Compound & Symmetry & Case & Theory & Remark & Calculated band-gap energy [eV] & expt. \\
\hline
Na6S5O & P31m & +2.4% biaxial strain in the (0001) plane & RPBE & - & 1.03 & - \\
Mg$_3$SeTe$_2$ & Imm2, #44 & +1.5% strain applied along the [100] axis & HSE06+D3(BJ) & - & 3.07 & - \\
TaYBr$_2$Cl$_6$ & P1, #1 & - & DFT-PBE & - & 1.57 & - \\
tin rhenium sulfide SnReS$_4$ & P2/m, #10 & constrained to the SnReSe$_4$ lattice & DFT-PBE & - & 0.00 & - \\
In2PAs & P-4m2 & +3% uniaxial strain along [001] & DFT (LDA) & - & 0.00 & - \\
indium gallium aluminum arsenide InGaAlAs$_3$ & Cm, #8 & - & HSE06@PBE & - & 1.22 & - \\
TiCdPAs & R3m, #160 & under biaxial strain of +1% in the (0001) plane & DFT-r2SCAN & - & 0.71 & - \\
Ge$_2$SbAuTe$_5$ & P3m1, #156 & under biaxial strain of -1% in the (0001) plane & r2SCAN+rVV10 & - & 0.00 & - \\
SnSiO4 & F-43m & - & DFT-PBE & - & 2.98 & - \\
ordered Mg$_{0.5}$Cd$_{0.5}$F$_2$ & Cmmm, #65 & - & HSE06@PBE & - & 6.27 & - \\
SrKCO$_3$F & P$\bar{6}$m2, #187 & under biaxial strain of +1% in the (11$\bar{2}$0) plane & PBE0@PBE & - & 6.56 & unstrained SrKCO3F (P-6m2): optical gap = 6.36 eV (single crystal, UV transmission cut-off wavelength) \\
ScB$_7$P$_8$ & Pmm2, #25 & - & GFN1-xTB (tight binding) & doubtful: so small a gap may close between the k-points & 0.07 & - \\
berndtite (SnS$_2$) & P$\bar{3}$m1, #164 & -2% strain applied along the [11$\bar{2}$0] axis & GW (G0W0 from PBE) & - & 1.97 & unstrained SnS2 (hexagonal, P-3m1): band gap = 2.3 eV \\
YAlN2 & P3m1 & - & DFT-HSE06 & - & 2.92 & - \\
zirconium platinum silicide ZrPtSi$_4$ & Amm2, #38 & - & WC & - & 0.00 & - \\
Ge$_2$ZrTiO$_6$ & R3m, #160 & - & LAK & - & 2.70 & - \\